First-principles data

DFT (r2SCAN) predicts that ZnLiF3 in Pm-3m has a volume of 13 Å³ per atom.
GW (G0W0@PBE) predicts that InP (+2% biaxial strain parallel to (110), zero out-of-plane strain) has a calculated band gap of 0.9 eV. Measurements on unstrained InP (zincblende, F-43m) find a band gap of 1.42 eV.
DFT (r2SCAN) predicts that Al2RuNi in P4/mmm has a resistivity times mean free path, ρλ (mean over directions) of 12.71 10⁻¹⁶ Ω m², a resistivity times mean free path, ρλ (in the basal plane) of 11.09 10⁻¹⁶ Ω m², a resistivity times mean free path, ρλ (along c) of 17.97 10⁻¹⁶ Ω m², a Poisson's ratio (Hill average) of 0.254, a longitudinal speed of sound in a polycrystal of 7.003 km/s and a transverse speed of sound in a polycrystal of 4.024 km/s.
DFT-PBE gives NbZrN2 in P4/nmm a density of states within about 0.2 eV of the Fermi level of 0.372 states/eV per atom.
DFT-PBEsol predicts that rock-salt ScP in Fm-3m (at 4 GPa) has a volume of 17 Å³ per atom. In the lab, ScP (Fm-3m) at ambient pressure shows a volume of 18.74 Å³/atom (diffraction).
DFT (r2SCAN) predicts that AlZrHfN3 in I4mm has a resistivity times mean free path, ρλ (along c) of 93.77 10⁻¹⁶ Ω m².
PBE0 predicts that wurtzite SiC ([0001], [11-20] shear strain component = +2.25%) has a calculated band gap of 3.9 eV. When unstrained SiC (2H, P63mc) is measured, the band gap is 3.2 eV.
PET-OMAD-S (machine-learned potential) gives InAl2P3 in I-4m2 a mean lattice thermal conductivity at 300 K of 26.98 W/(m K), a lattice thermal conductivity across the c axis at 300 K of 31.27 W/(m K) and a mean lattice thermal conductivity at 300 K with a single isotope of each element of 27.03 W/(m K).
PET-OMAD-S (machine-learned potential) predicts that SnHfTe4 in I-4 has a shear modulus (Hill average) of 9.32 GPa, a Young's modulus (Hill average) of 22.89 GPa, an elastic constant C11 of 21.13 GPa, an elastic constant C12 of 6.11 GPa, an elastic constant C13 of 11.72 GPa and an elastic constant C33 of 29.73 GPa.
DFT (LDA) predicts that WSi2C3 in I-4m2 has a volume of 11 Å³ per atom.
DFT (LDA) gives ordered Mg0.5Zn0.5Se in P3m1 an elastic constant C13 of 39.87 GPa, an elastic constant C33 of 105.1 GPa, an elastic constant C44 of 16.16 GPa, a Poisson's ratio (Hill average) of 0.346, a longitudinal speed of sound in a polycrystal of 4.444 km/s and a transverse speed of sound in a polycrystal of 2.158 km/s.
DFT-PBEsol predicts that GaLiO2 in I41/amd has a density of 5.184 g/cm³, a mean distance to the nearest neighbour of 1.970 Å, a lattice constant a of 4.044 Å, a lattice constant c of 8.515 Å and a mean distance from the Ga site to its 6 nearest neighbours of 2.003 Å. When GaLiO2 (orthorhombic, class 2mm, Pna21) is measured, the density is 4.19 g/cm³.
DFT-PBEsol gives Al3BN4 in P63mc a mean lattice thermal conductivity at 300 K of 97.45 W/(m K), a lattice thermal conductivity across the c axis at 300 K of 92.27 W/(m K), a lattice thermal conductivity along the c axis at 300 K of 107.8 W/(m K) and a mean lattice thermal conductivity at 300 K with a single isotope of each element of 98.07 W/(m K).
DFT (r2SCAN) predicts that ZrTiSi in R3m has a density of states within about 0.2 eV of the Fermi level of 0.442 states/eV per atom and a mean Fermi velocity of 2.532 10⁵ m/s.
PBE+D4 gives AlN (-0.5% (0001) biaxial strain) a volume of 10 Å³ per atom. Experimentally, unstrained AlN (P63mc) has a volume of 10.43 Å³/atom (diffraction).
DFT-PBEsol predicts that SrCaPd4P4 in Cmmm has a volume of 17 Å³ per atom.